Simulation summary

We ran r²SCAN on Co2NiSi2 in Pmma and found that its volume is 11.3 Å³/atom.

When triclinic bismuth nickel tantalum oxide (Bi12NiTa3O28) in P1, triclinic is calculated with r²SCAN, the volume is 14.6 Å³/atom.

We ran r²SCAN on orthorhombic neptunium iridium zinc germanide (Np2IrZnGe2) in Pmc21, orthorhombic and found that its volume is 20.4 Å³/atom.

We ran r²SCAN+rVV10 on tetragonal Ca-Ag-Bi compound CaAgBi2 in P4/nmm, tetragonal and found that its volume is 26.8 Å³/atom.

We ran r²SCAN on LaVO4 in P21/c and found that its volume is 13.9 Å³/atom. Measurements on it find a volume of 13.90 Å³/atom (293 K, diffraction).

We ran r²SCAN+rVV10 on LaB6 in Pm-3m and found that its volume is 10.2 Å³/atom. Experiment gives it a volume of 10.26 Å³/atom (diffraction).

When Y7Al24VO48 in P1 is calculated with r²SCAN, the volume is 10.6 Å³/atom.

When triclinic nickel gallium oxide (NiGaO3) in P-1, triclinic is calculated with r²SCAN, the volume is 9.4 Å³/atom.

We ran r²SCAN+rVV10 on La4CoIn in C2/m and found that its volume is 29.4 Å³/atom.

We ran HSE on triclinic iron(II) pyroborate (Fe2B2O5) in P-1, triclinic and found that its volume is 10.1 Å³/atom.

We ran r²SCAN+rVV10 on Ba2Ag2Se3 in C2/m and found that its volume is 28.1 Å³/atom.

We ran r²SCAN on orthorhombic trisodium orthovanadate (Na3VO4) in Pmn21, orthorhombic and found that its volume is 14.7 Å³/atom.

We ran r²SCAN on trigonal Tb-Cd compound Tb2Cd7 in P-3m1, trigonal and found that its volume is 22.7 Å³/atom.

We ran r²SCAN on orthorhombic zirconium ruthenium nitride (Zr23RuN12) in Pmm2, orthorhombic and found that its volume is 15.9 Å³/atom.

When hexagonal barium zinc iridium oxide (Ba3ZnIr2O9) in P63/mmc, hexagonal is calculated with r²SCAN, the volume is 13.6 Å³/atom.

When cubic lithium aluminum silicide (LiAlSi) in F-43m, cubic is calculated with r²SCAN, the volume is 17.2 Å³/atom. When LiAlSi (F-43m) is measured, the volume is 17.38 Å³/atom (diffraction).

We ran r²SCAN+rVV10 on BaPtBi in P-6m2 and found that its volume is 30.7 Å³/atom.

We ran r²SCAN+rVV10 on tetragonal ordered K0.5Li0.5F in P4/nmm, tetragonal and found that its volume is 12.9 Å³/atom.

When tetragonal vanadium iron germanide (VFe6Ge) in P4/mmm, tetragonal is calculated with r²SCAN, the volume is 11.8 Å³/atom.